Computed values

SrMg$_2$Sb$_2$ (space group P$\bar{3}$m1) (-2% (0001) biaxial strain) was studied in PBEsol, where its energy relative to the unstrained structure equals 7.112 meV/atom and its average in-plane stress (tensile positive) equals -1.960 GPa.
Within PET-MAD-S 1.6 (machine-learned potential), InYAl2N4 (space group I-4) (remark: without LO-TO splitting) is found to have a highest phonon wavenumber at q = 0 (without LO–TO splitting) of 703 cm-1.
Measurements on Y2C (R-3m) find a volume of 22.71 Å³/atom (diffraction). Within PBE, yttrium hypocarbide (space group R$\bar{3}$m) is found to have a cell volume per atom of 23.0 A^3/atom.
In experiments on unstrained CdF2 (cubic fluorite, Fm-3m), the band gap is 8.0 eV. fluorite cadmium difluoride (space group Fm$\bar{3}$m) (+2.4% biaxial (001) strain at constant perpendicular cell length) was studied in MS2, where its theoretical band gap E$_g$ equals 3.10 eV.
In the lab, Ag (Fm-3m) shows a plasma energy of 9.2 eV (Drude fit with constant interband permittivity). Ag (space group Fm-3m) was studied in PBEsol, where its average Fermi velocity equals 14.12 10⁵ m/s, its polarization-averaged intraband plasma energy equals 9.206 eV and its product of resistivity and electron mean free path, averaged over directions equals 8.343 10⁻¹⁶ Ω m².
Measurements on GeO2 (P42/mnm) at ambient pressure find a volume of 9.20 Å³/atom (diffraction). rutile germanium(IV) oxide (space group P4$_2$/mnm) (at 6 GPa) was studied in r²SCAN+D3(BJ), where its cell volume per atom equals 9.1 A^3/atom.
Within HSE06, Al$_2$PSb (space group P$\bar{4}$m2) (-0.75% strain applied along the [001] axis) is found to have a theoretical band gap E$_g$ of 1.22 eV.
When GaAs (F-43m) is measured, the band gap is 1.43 eV (zincblende). zinc-blende gallium monoarsenide (space group F$\bar{4}$3m) was studied in PBE0@PBE, where its theoretical band gap E$_g$ equals 1.90 eV.
When Si (Fd-3m) is measured, the volume is 20.02 Å³/atom (300 K, diffraction). Within r2SCAN, c-elemental silicon is found to have a cell volume per atom of 20.1 A^3/atom.
TaMoCN (space group P3m1) was studied in PBEsol, where its a equals 2.905 Å, its c equals 5.746 Å, its ρ$_{calc}$ equals 11.98 g/cc and its mean nearest-neighbour distance equals 2.184 Å.
Experimentally, GaBr3 (P21/c) has a volume of 32.76 Å³/atom (diffraction). gallium bromide (space group R$\bar{3}$c) was studied in LDA, where its cell volume per atom equals 24.4 A^3/atom.
Within PET-OMAD-S (machine-learned potential), RbLiSe (space group P4/nmm) is found to have a compression modulus of 23 GPa.